First-principles data

Task: estimate the DFT (PBEsol) result for Pt$_{3}$Co$_{3}$Fe$_{2}$ [Fmmm].
Answer: density 14.38 g/cm³, mean distance to the nearest neighbour 2.603 Å, lattice constant a 7.291 Å, lattice constant b 7.435 Å, lattice constant c 7.448 Å and mean distance from the Pt site to its 12 nearest neighbours 2.613 Å

Q: What does DFT (PBEsol) give for ordered Mg$_{0.5}$Zn$_{0.5}$S [P$\bar{4}$m2]?
A: The density is 3.064 g/cm³, the mean distance to the nearest neighbour is 2.361 Å, the lattice constant a is 3.882 Å, the lattice constant c is 5.532 Å and the mean distance from the Zn site to its 4 nearest neighbours is 2.339 Å.

Task: estimate the r2SCAN meta-GGA result for WVHf$_{3}$C$_{5}$ [R3m].
Answer: density 12.26 g/cm³, mean distance to the nearest neighbour 2.215 Å, lattice constant a 3.169 Å, lattice constant c 38.79 Å and mean distance from the Hf site to its 6 nearest neighbours 2.279 Å

As measured, CsCl (Fm-3m) has a density of 3.23 g/cm³ (halite type, high-temperature phase) and a = 7.11 Å (β (rock salt), above 730 K).
Task: estimate the r2SCAN meta-GGA result for NaCl-type CsCl.
Answer: density 3.256 g/cm³, mean distance to the nearest neighbour 3.502 Å, lattice constant a 7.003 Å and mean distance from the Cs site to its 6 nearest neighbours 3.502 Å

Q: What does DFT (PBEsol) give for InPt$_{2}$P [Pmn2$_{1}$]?
A: The density is 13.23 g/cm³, the mean distance to the nearest neighbour is 2.460 Å, the lattice constant a is 3.494 Å, the lattice constant b is 6.459 Å, the lattice constant c is 5.960 Å and the mean distance from the P site to its 6 nearest neighbours is 2.493 Å.

Task: estimate the DFT (PBEsol) result for Zr3HfO8 [I-42m].
Answer: density 7.282 g/cm³, mean distance to the nearest neighbour 2.067 Å, lattice constant a 5.060 Å and lattice constant c 20.66 Å

Q: What does DFT (PBEsol) give for Ga5AlP6 [P31m]?
A: The density is 3.858 g/cm³, the mean distance to the nearest neighbour is 2.353 Å, the lattice constant a is 6.644 Å, the lattice constant c is 6.321 Å and the mean distance from the P site to its 4 nearest neighbours is 2.356 Å.

In experiments on Co2LaP2 (I4/mmm), a = 3.815, c = 11.04 Å.
Task: estimate the DFT (PBE) result for ThCr2Si2-type Co$_{2}$LaP$_{2}$.
Answer: density 6.616 g/cm³, mean distance to the nearest neighbour 2.400 Å, lattice constant a 3.783 Å and mean distance from the P site to its 4 nearest neighbours 2.215 Å

Task: estimate the DFT (PBEsol) result for CdZnSe2 [R-3m].
Answer: density 6.900 g/cm³, mean distance to the nearest neighbour 2.689 Å, lattice constant a 3.839 Å, lattice constant c 18.99 Å and mean distance from the Se site to its 6 nearest neighbours 2.725 Å

Q: What does DFT (PBE) give for Ni$_{3}$Pd$_{2}$MnFe$_{2}$ [Pmm2] (remark: not the ground state)?
A: The density is 9.017 g/cm³, the mean distance to the nearest neighbour is 2.533 Å, the lattice constant a is 3.660 Å, the lattice constant b is 3.734 Å, the lattice constant c is 7.484 Å and the mean distance from the Mn site to its 12 nearest neighbours is 2.690 Å.

In the lab, Ag2S (Fm-3m) shows a density of 6.68 g/cm³ (I, hi-argentite, cubic, 873 K) and a = 6.269 Å (high argentite, cubic).
Task: estimate the DFT (PBEsol) result for Ag2S [Fm-3m].
Answer: density 7.296 g/cm³, mean distance to the nearest neighbour 2.636 Å, lattice constant a 6.087 Å and mean distance from the Ag site to its 4 nearest neighbours 2.636 Å

Q: What does DFT (PBEsol) give for AlGaNSb [P3m1]?
A: The density is 5.188 g/cm³, the mean distance to the nearest neighbour is 2.118 Å, the lattice constant a is 3.602 Å, the lattice constant c is 6.622 Å and the mean distance from the Al site to its first shell of neighbours is 1.867 Å.

Q: What does DFT (PBEsol) give for InGa2As3 [P3m1] (remark: doubtful)?
A: The density is 5.400 g/cm³.

Task: estimate the r2SCAN meta-GGA result for ordered Mg$_{0.25}$Cd$_{0.5}$Zn$_{0.25}$Se [P1].
Answer: density 4.920 g/cm³, mean distance to the nearest neighbour 2.534 Å, lattice constant a 8.416 Å, lattice constant b 8.443 Å and lattice constant c 8.443 Å

Experiment gives MgRh (Pm-3m) a = 3.099 Å (CsCl type, 298 K).
Q: What does DFT (PBEsol) give for CsCl-type MgRh [Pm$\bar{3}$m]?
A: The density is 7.202 g/cm³, the mean distance to the nearest neighbour is 2.671 Å, the lattice constant a is 3.084 Å and the mean distance from the Mg site to its 8 nearest neighbours is 2.671 Å.

Q: What does DFT (PBEsol) give for NbHfNO$_{3}$ [P2$_{1}$]?
A: The density is 8.396 g/cm³, the mean distance to the nearest neighbour is 2.011 Å, the lattice constant a is 5.021 Å, the lattice constant b is 5.069 Å, the lattice constant c is 5.252 Å and the β of the conventional cell is 99.39 °.

Q: What does PBE+D3(BJ) give for SbOF [P2$_{1}$/c]?
A: The density is 5.544 g/cm³, the mean distance to the nearest neighbour is 2.075 Å, the lattice constant a is 5.559 Å, the β of the conventional cell is 95.98 ° and the shortest distance from Sb to another atom is 2.049 Å.

Task: estimate the DFT (PBEsol) result for Ba$_{4}$GeSeTe$_{4}$ [R3m].
Answer: density 5.359 g/cm³, mean distance to the nearest neighbour 3.303 Å, lattice constant a 4.758 Å, lattice constant c 57.42 Å and mean distance from the Ba site to its 6 nearest neighbours 3.427 Å

Q: What does DFT (PBEsol) give for ZrPtGe [F-43m]?
A: The density is 10.36 g/cm³, the mean distance to the nearest neighbour is 2.654 Å, the lattice constant a is 6.128 Å and the mean distance from the Zr site to its 4 nearest neighbours is 2.654 Å.

Q: What does DFT-LDA give for Fe$_{2}$Ba$_{3}$O$_{6}$ [I4/mmm]?
A: The density is 6.396 g/cm³, the mean distance to the nearest neighbour is 2.149 Å, the lattice constant a is 3.886 Å, the lattice constant c is 21.30 Å and the mean distance from the Ba site to its first shell of neighbours is 2.744 Å.

When WS2 (C7, P63/mmc) at ambient pressure is measured, the density is 7.5 g/cm³.
Q: What does rev-vdW-DF2 give for WS2 [P-3m1] (at 3 GPa)?
A: The density is 8.102 g/cm³, the mean distance to the nearest neighbour is 2.420 Å and the shortest distance from W to another atom is 2.420 Å.

Q: What does DFT (PBEsol) give for AlGaCoPd [P4mm]?
A: The density is 8.507 g/cm³, the mean distance to the nearest neighbour is 2.506 Å, the lattice constant a is 2.881 Å, the lattice constant c is 6.165 Å and the mean distance from the Co site to its 8 nearest neighbours is 2.467 Å.

Q: What does DFT (PBEsol) give for Li2MgGa [P63/mmc]?
A: The density is 2.394 g/cm³, the mean distance to the nearest neighbour is 2.668 Å, the lattice constant a is 4.629 Å, the lattice constant c is 8.069 Å and the mean distance from the Ga site to its 11 nearest neighbours is 2.851 Å.

Measurements on NiSi2 (cubic, Fm-3m) find a density of 4.83 g/cm³ (298 K).
Q: What does DFT (PBE) give for NiSi$_{2}$ [I4/mmm]?
A: The density is 4.946 g/cm³, the mean distance to the nearest neighbour is 2.334 Å, the lattice constant a is 3.313 Å, the lattice constant c is 7.027 Å and the shortest distance from Ni to another atom is 2.334 Å.